DFT results

Calculations on anhydrous magnesium chloride in No. 136 (+1% biaxial strain in the (001) plane) with MACE-MPA-0 (machine-learned potential) yield a volume per atom of 23 Å³ per atom. In the lab, unstrained MgCl2 (P-3m1) shows a volume of 22.68 Å³/atom (diffraction).
Calculations on PdCo$_{2}$Mn in No. 99 (+1% uniaxial strain along [110]) with PBE yield a volume per atom of 13 Å³ per atom.
With EAM (force field), we obtain for Al$_{5}$WTi$_{2}$ in No. 25 a volume per atom of 17 Å³ per atom.
With MACE-MPA-0 (machine-learned potential), we obtain for Ca$_{2}$H$_{3}$PO$_{6}$ in No. 189 (+1.2% uniaxial strain along [0001]) a volume per atom of 11 Å³ per atom.
With PBEsol, we obtain for CrB-type calcium monosilicide in No. 63 (-2% uniaxial strain along [010]) a volume per atom of 23 Å³ per atom. In the lab, unstrained CaSi (Cmcm) shows a volume of 24.22 Å³/atom (diffraction).
Calculations on yttrium orthotantalate in No. 115 with r2SCAN yield a volume per atom of 11 Å³ per atom. In the lab, YTaO4 (P2/c) shows a volume of 12.25 Å³/atom (diffraction).
With PET-OMat-S (machine-learned potential), we obtain for Ga$_{3}$PAs$_{2}$ in No. 156 (at 6 GPa) a volume per atom of 21 Å³ per atom.
Calculations on Ga$_{2}$In$_{3}$Sb$_{5}$ in No. 160 with MACE-MPA-0 (machine-learned potential) yield a volume per atom of 34 Å³ per atom.